When iron orthogermanate in Fd-3m is calculated with r²SCAN+D4, the net magnetization is 1.1 Bohr magnetons per atom.
When K₂EuGeSe₅ in P2₁/c is calculated with PBE0, the net magnetization is 0.8 Bohr magnetons per atom.
When Pd₂MnSn intermetallic in Fm-3m is calculated with r²SCAN+D4, the net magnetization is 1.1 Bohr magnetons per atom. As measured, it has a saturation moment per atom of 1.06 μB (L2_1).
When gamma-titanium aluminide is calculated with optB88-vdW, the net magnetization is 0.0 Bohr magnetons per atom.
We ran optB86b-vdW on post-perovskite calcium iridate (remark: in its own antiferromagnetic order) and found that its net magnetization is 0.0 Bohr magnetons per atom. In the lab, it shows a saturation moment per atom of 0.008 μB (polycrystal, 5 K, SQUID magnetometry).
When B2 TiCo in Pm-3m is calculated with AM05, the net magnetization is 0.0 Bohr magnetons per atom.
We ran LAK on VCo₃ intermetallic in P6₃/mmc (remark: in its own antiferromagnetic order) and found that its net magnetization is 0.0 Bohr magnetons per atom.
We ran vdW-DF3-opt2 on ferrite (iron) and found that its net magnetization is 2.1 Bohr magnetons per atom. Experimentally, it has a saturation moment per atom of 2.22 μB (bulk).
When ZrAu₂ intermetallic in I4/mmm is calculated with SCAN, the net magnetization is 0.1 Bohr magnetons per atom.
We ran B3LYP on dicobalt boride in I4/mcm and found that its net magnetization is 1.0 Bohr magnetons per atom. When it is measured, the saturation moment per atom is 0.507 μB (printed per 3d atom).
We ran LAK on TiMn₂ intermetallic in P6₃/mmc (remark: in its own antiferromagnetic order) and found that its net magnetization is 0.0 Bohr magnetons per atom.
When barium manganite in P6₃mc is calculated with revPBE+D3 (remark: in its own antiferromagnetic order), the net magnetization is 0.0 Bohr magnetons per atom.